compound  symmetry  system  method  remark  result  experiment
Y3Sc3P2As3Sb  Cm  -  DFT (r2SCAN)  -  DOS within ~0.4 eV of EF 0.114 states/eV per atom; VRH shear modulus G 54.66 GPa; polycrystalline Young's modulus (Hill) 134.6 GPa; mixing enthalpy with respect to C2/m Sc6P2As3Sb and C2/m Y6P2As3Sb 29.19 meV/atom; Poisson's ratio (Hill) 0.231; longitudinal wave velocity of the polycrystalline aggregate 5.649 km s⁻¹  -
Al2NP  Pmc21  (110) surface, 6.0 Å film  DFT-PBEsol  -  E_vac − E_CBM 3.5 eV  -
AgMnO4 (silver permanganate)  P2_1/c  (0 1 0) surface plane, 4.2 Å film  HSE12s  -  theoretical band-gap energy 2.3 eV  -
CoSn  P63/mmc  (10-10) surface, 6.7 Å film  MACE-MPA-0 (machine-learned potential)  -  surface formation energy 1.2 J/m^2  -
Ag2 Mg2 Sn2 Sr1  R-3m  neutral Sn self-interstitial, 28-atom cell, from the pure elements  DFT-PBEsol  -  formation energy E_f 1.1 eV  -
ordered Ru2ZnSn0.5Ge0.5  P4/mmm  Pb on the Sn site, 1 in 4  BEEF-vdW  -  DOS within ~0.4 eV of EF 0.936 states/eV per atom  -
PbO (lead monoxide)  P4/nmm  Ta on the Pb site, 25% Ta  hybrid DFT (HSE06)  -  theoretical maximum gap around the Fermi energy 1.584 eV; theoretical HOMO-LUMO gap 0.000 eV  undoped PbO (tetragonal alpha-PbO, P4/nmm): band gap = 1.9 eV (optical measurement)
Au2 Pd5 Sb1  C2/m  -  HSE12s  -  DOS within ~0.4 eV of EF 0.302 states/eV per atom  -
(1 0 0)-oriented Cu1 Ir3 Zn4 surface  I4/mmm  6.3 Å film  DFT (r2SCAN)  doubtful  DOS within ~0.2 eV of EF 0.440 states/eV per atom  -
Pb3 S1 Se1 Te2 Zn1  Pm  -  DFT (r2SCAN)  -  VRH shear modulus G 12.87 GPa; polycrystalline Young's modulus (Hill) 33.35 GPa; highest Γ-point phonon frequency of the simulation cell 211.7 1/cm; mixing enthalpy with respect to Amm2 Pb3ZnSTe3 and Amm2 Pb3ZnSSe3 10.86 meV/atom; Poisson's ratio (Hill) 0.295; longitudinal wave velocity of the polycrystalline aggregate 2.514 km s⁻¹  -
MgScRh4  F-43m  -  DFT-PBEsol  -  cell parameter a 7.229 Å  -
(0 1 0)-oriented Cl1 Hf1 Se2 Tl1 surface  P2_1/m  11.3 Å film  hybrid DFT (HSE06)  -  surface formation energy 0.3 J/m^2  -
Zr2N2S  P-3m1  (11-20) surface, 3.6 Å film  DFT-PBEsol  -  E_vac − E_CBM 3.9 eV  -
monoclinic tungsten(VI) oxide  P2_1/c  Ti on the W site (site 2 of 2), 1 in 8  hybrid DFT (HSE06)  doubtful  theoretical maximum gap around the Fermi energy 1.900 eV  undoped WO3 (P21/c): band gap = 2.7 eV (indirect)
CrB  Cmcm  (100) surface, 8.7 Å film  OFR2  -  work function 4.5 eV  CrB (Cmcm): work function = 3.03 eV (298 K)
Ba3O2  I41md  -  DFT (r2SCAN)  -  V/N 37 Å^3/atom  -